Computed values

- BaLaCuTe3 in No. 62: r2SCAN+rVV10 compression modulus 37 GPa
- ZrS3 in No. 11: r2SCAN+D4 compression modulus 39 GPa
- Ca3Ga2Ge4O14 in No. 5: r2SCAN meta-GGA compression modulus 117 GPa
- AgPS3 in No. 12: r2SCAN meta-GGA compression modulus 17 GPa
- Ca3PbTi4O12 in No. 6: r2SCAN+rVV10 compression modulus 163 GPa
- YCu3Se3 in No. 148: r2SCAN meta-GGA compression modulus 67 GPa
- scheelite-type CaWO4: r2SCAN meta-GGA compression modulus 85 GPa [experiment: bulk modulus 74 GPa (scheelite, powder, ADXRD in diamond-anvil cell)]
- Sr2NiTaO6 in No. 87: r2SCAN meta-GGA compression modulus 168 GPa
- Ag2ZnSnS4 in No. 82: r2SCAN meta-GGA compression modulus 62 GPa
- orthorhombic Y2W3O12 in Pbcn: r2SCAN meta-GGA compression modulus 34 GPa
- Mo5Ge3 in No. 140: DFT (PBEsol) compression modulus 236 GPa
- LaRh6Ge4 in No. 187: r2SCAN meta-GGA compression modulus 190 GPa